Computed values

(12-32)-oriented rhombohedral lanthanum gallium oxide surface; r2SCAN; γ_surf 1.24 J m-2
orthorhombic FeMnP; r2SCAN; B0 188 GPa
hollandite titanium(IV) oxide; r2SCAN+U; Γ_4ph/Γ_total of heat-carrying phonons at 300 K (r2SCAN+U, BTE) 12.6 %
Bi2OS2 (P4/nmm); vdW-DF-cx; heat of formation -0.75 eV atom⁻¹
(010)-oriented Bi₂CoY₆ surface (Imm2); r2SCAN+rVV10; γ_surf 1.02 J m-2
AlFeNa₂Si₄O₁₂ (C2); r2SCAN+U; magnetization M 0.00 μB per atom
MoYN₃ (C2/c); HSE06; calculated band gap 2.98 eV
R-phase bismuth iron oxide; r2SCAN+U+rVV10; ρ 8.42 g/cm³; E_hull (compound itself excluded from the hull) -6 meV/atom [lab value: density 8.33 g/cm³ (rhombohedral R3c, powder, X-ray density, XRD Rietveld)]
Cu₂SrO₂ (I4₁/amd); strained cells' levels (r2SCAN, without spin-orbit coupling); hole deformation potential 0.9 eV
Mg₄Te₃S (Pmm2); r2SCAN; phononic thermal conductivity κph parallel to the crystallographic a axis at 300 K from the BTE at the r2SCAN level 10.22 W m⁻¹ K⁻¹; r2SCAN lattice thermal conductivity κL in the b direction at 300 K from the phonon Boltzmann equation 7.82 W m⁻¹ K⁻¹; r2SCAN BTE lattice thermal conductivity along c at 300 K 7.62 W m⁻¹ K⁻¹; phonon mean free path at which the normalized cumulative κL reaches 0.5 (BTE with r2SCAN, T = 300 K) 102.1 nm; lattice contribution to the thermal conductivity at 300 K (directional average, single isotope per element, r2SCAN + BTE) 8.97 W m⁻¹ K⁻¹; relative weight of four-phonon processes in the scattering of heat-conducting phonons at 300 K (r2SCAN Boltzmann transport) 12.9 %
IGZO (R3m), temperature: 300; PBEsol; κL along the c axis at 300 K from the phonon BTE with PBEsol 16.41 W m⁻¹ K⁻¹
Sc2BiTe (Pbcm); r2SCAN; volume 26.8 Å3/atom
Ti3W13 (Amm2), (111) surface; r2SCAN; γ_surf 3.21 J m-2
dolomite-type barium titanium borate; HSE06; maximum directional lattice thermal conductivity κ_lat at T = 300 K with the HSE06 hybrid functional 4.20 W m⁻¹ K⁻¹
AlKSb₄ (Pnma); r2SCAN+rVV10; heat of formation -0.30 eV atom⁻¹
(111)-oriented Bi₂Ca surface (Cmcm); r2SCAN+rVV10 (remark: perhaps lowered by a distortion); γ_surf 0.63 J m-2
Nb6Si5 (Ibam); r2SCAN; heat of formation -0.63 eV atom⁻¹
Ir₆Ba₇O₁₉ (C2/m); r2SCAN; volume 14.5 Å3/atom [lab value: volume 14.58 Å³/atom (diffraction)]
GaBe₂CuTe₄ (I-42m); strained cells' stresses (r2SCAN); longitudinal modulus used as AMSET input 103 GPa
Mg2AsN3 (Cmc21); r2SCAN; ε_inf 4.40; lowest optical phonon frequency at Γ 190 cm⁻¹; maximum zone-center phonon frequency with LO-TO splitting 915 cm⁻¹; mean wavenumber of the polar vibrational modes 474 cm⁻¹
potassium magnesium hydride (Pm-3m); r2SCAN with independent particles and HSE06's gap; Abbe number 26.2; variation of the optical absorption onset with polarisation 0.00 eV; ε∞ (IPA) 3.14; theoretical maximum solar cell efficiency for a film 500 nm thick 0.0 %; optical absorption coefficient α at 589 nm 0.00 per μm
K₂GeAs₂ (Ibam); r2SCAN; heat of formation -0.52 eV atom⁻¹
lutetium scandium oxide (P6₃cm); HSE06; calculated minimum direct band gap 4.71 eV
Au6Hg5 (P63/mcm); r2SCAN; hyperbolic bandwidth 0.00 eV; CIELAB chroma C*ab 3.8; lightness index L* 90; a* (+ red, − green) 1; b* component in CIE L*a*b* color space 4; smallest principal plasma frequency ħω_p 4.43 eV
FeAs4 (C2221); r2SCAN; G 87 GPa; modulus of elasticity 207 GPa
Pd2Ge (Pnma), (014) surface; r2SCAN; γ_surf 1.32 J m-2
(31-1)-oriented V₂Ho₂C₃ surface (C2/m); r2SCAN; electron work function 3.33 eV
Na3Rh4Ga4 (I-43m); r2SCAN; volume 19.6 Å3/atom
ZrNb2C3 (P-3m1), spin-orbit: if heavy; r2SCAN; electrical resistivity due to phonon scattering at 300 K in the direction of highest conductivity (r²SCAN plus any spin-orbit coupling correction) 27.67 μΩ-cm; ratio of worst-direction to best-direction resistivity in r2SCAN, after any SOC correction 1.01; electrical resistivity due to phonon scattering at 77 K in the Ziman approximation, using r2SCAN with any correction for spin-orbit interaction 2.98 μΩ-cm; (1/ρ)(dρ/dT) of the phonon-limited resistivity at 300 K in r2SCAN with any SOC correction 0.427 % per K; Drude relaxation time at 300 K (r2SCAN, with any spin-orbit correction) 5.8 fs; Drude plasma frequency from r2SCAN, SOC-corrected where applicable 5.52 eV
NbLi₃S₄ (P-43m); r2SCAN; ρ 1.80 g/cm³; E_hull (compound itself excluded from the hull) 50 meV/atom; cohesive energy 4.18 eV atom⁻¹ [lab value: NbLi3S4 (rock salt): density 2.92 g/cm³ (powder, mechanochemically prepared, may contain amorphous phase, gas pycnometry)]
ZnO (F-43m); r2SCAN; phononic thermal conductivity κph parallel to the crystallographic a axis at 300 K from the BTE at the r2SCAN level 52.96 W m⁻¹ K⁻¹; r2SCAN lattice thermal conductivity κL in the b direction at 300 K from the phonon Boltzmann equation 52.96 W m⁻¹ K⁻¹; r2SCAN BTE lattice thermal conductivity along c at 300 K 52.96 W m⁻¹ K⁻¹; phonon mean free path at which the normalized cumulative κL reaches 0.5 (BTE with r2SCAN, T = 300 K) 122.7 nm; lattice contribution to the thermal conductivity at 300 K (directional average, single isotope per element, r2SCAN + BTE) 59.49 W m⁻¹ K⁻¹; relative weight of four-phonon processes in the scattering of heat-conducting phonons at 300 K (r2SCAN Boltzmann transport) 13.8 % [lab value: ZnO (P63mc): thermal conductivity 54 W/(m K) (single crystal, along c, 300 K); ZnO (wurtzite, P63mc): thermal conductivity 60 W/(m K) (in the basal plane)]
GaLa₃Se₆ (Cmc2₁); r2SCAN+rVV10; calculated band gap 2.07 eV